First-principles data

Experiment gives NdIr2 (Fd-3m) a volume of 18.33 Å³/atom (diffraction). We ran PET-OMat (a learned potential that was trained on PBE), at its own relaxed structure and not DFT's on cubic Laves phase NdIr2 and found that its volume per atom is 19.0 Å3/atom.

Experimentally, PbF2 (Fm-3m) has a highest zone-centre phonon of 257 cm⁻¹ (300 K, Raman scattering). We ran PET-OMAD, harmonic, on a structure that the potential relaxed and DFT didn't on beta-PbF2 (remark: without LO-TO splitting) and found that its highest-frequency Γ mode without LO–TO splitting is 239 cm^-1.

In the lab, BiB3O6 (C2) shows a bulk modulus of 38 GPa (high-pressure powder XRD). We ran revPBE+D3, Reuss's bound, as under hydrostatic pressure on α-BiB3O6 (C2) and found that its incompressibility is 22 GPa.

We ran vdW-DF2 on NaIn(TeO3)2 (Pbca) and found that its ΔH_f is -1.47 eV atom⁻¹.